DFT results

Formula  Space group  System  Method  Remark  Result  experiment
As2TeSe2 (0 1 0)  P2_1/c, #14  -  DFT-r2SCAN  -  ionization energy 5.43 eV  -
ErSiH  Cmcm, #63  -  DFT-r2SCAN  -  shear modulus of elasticity 65 GPa; Young's modulus of elasticity 159 GPa  -
AgAl3As2Te2  C2  -  r2SCAN+rVV10  -  volumetric mass density 4.70 g cm⁻³; E_compound − E_competing phases 81 meV atom⁻¹; cohesive energy (E_coh) 3.61 eV/atom  -
Ge7F16  Cc  -  DFT-r2SCAN  -  calculated energy gap 4.99 eV  -
YPd2Si2 (1 0 3)  I4/mmm, #139  -  r2SCAN+rVV10  -  γ_surf 1.61 J m-2  -
SrCdGe  Pnma, #62  -  DFT-r2SCAN  -  V/N 25.6 Å³/atom  -
SrCa4O5  C2/m, #12  -  an optimally tuned hybrid with spin-orbit coupling  -  calculated energy gap 6.19 eV  -
LiRhGe4 (0 0 1)  I4/mcm, #140  -  r2SCAN+rVV10  -  electron work function 3.41 eV  -
CaRh  Pm-3m, #221  -  DFT-r2SCAN  -  formation energy from the elements -0.26 eV/atom  -
NbTeS  R3m  -  r2SCAN+rVV10  the magnetic order is undecided  largest atom-resolved magnetic moment 0.41 Bohr magnetons; spontaneous magnetization 0.13 T; spin polarization ratio at the Fermi energy (absolute value) 74 %; E(lowest non-FM order) − E(FM) 0.0 meV per magnetic atom  -
BaCa2In6O12  P-6  (11-21) surface  DFT-r2SCAN  -  γ_surf 1.26 J m-2  -
Sc4Bi3Se  Cmmm, #65  -  DFT-r2SCAN  -  elongation of the equilibrium crystal shape 1.13; flatness of the Wulff construction 1.003; Wulff area fraction of the main facet family 69 %; average surface energy γ_avg of the Wulff particle 0.45 J m-2; formation energy E_f of 5 nm NPs -0.944 eV/atom; equilibrium morphology sphericity 0.80  -
ZnAlAsS  Pmn21  -  DFT-HSE06  -  calculated energy gap 2.56 eV  -
LaPdSn  P-62m  -  DFT-r2SCAN  -  B_0 88 GPa  -
Rh2ZnB  Cmcm, #63  -  DFT-HSE06  -  calculated energy gap 0.00 eV  -
defect chalcopyrite ZnGa2Te4  I-4  -  DFT-r2SCAN  -  B_0 35 GPa  ZnGa2Te4 (alloy, I-42m): bulk modulus 39.8 GPa (295 K, diamond-anvil X-ray diffraction to 12.1 GPa)
AgMgGaTe3  Cm, #8  -  DFT-HSE06  -  calculated energy gap 1.06 eV  -
HfTi3N  Pmn2_1, #31  -  DFT-r2SCAN  -  shear modulus of elasticity 62 GPa; Young's modulus of elasticity 163 GPa  -
Nb2S (0 0 1)  C2/m, #12  -  DFT-r2SCAN  on (001), next to Nb  energy barrier for N2 dissociation from the molecularly adsorbed state (r²SCAN) 2.49 eV; ΔE‡_diss from N2(g) (r²SCAN) 1.79 eV; E_ads(dissociated N2, adjacent fragments, r2SCAN) -1.85 eV; N2 dissociation TS energy (r2SCAN) 1.794 eV  -
BaW2O6  Cmcm, #63  -  HSEsol  -  calculated energy gap 0.00 eV  -
Al6Ge5  R-3c, #167  -  r2SCAN+rVV10  with most of the surface rearranged  elongation of the equilibrium crystal shape 1; flatness of the Wulff construction 1.18; Wulff area fraction of the main facet family 44 %; average surface energy γ_avg of the Wulff particle 0.944 J m-2; formation energy E_f of 5 nm NPs 0.197 eV/atom; equilibrium morphology sphericity 0.94  -
LiCe3S6 (0 2 1)  Cmc2_1, #36  -  r2SCAN+rVV10  -  γ_surf 0.65 J m-2  -
Mg8Hg16CSe16S8  P1  no spin  r2SCAN+rVV10  -  formation energy from the elements -0.53 eV/atom  -
PbZn16Ti7O32  C2/m, #12  -  r2SCANh  -  formation energy from the elements -2.24 eV/atom  -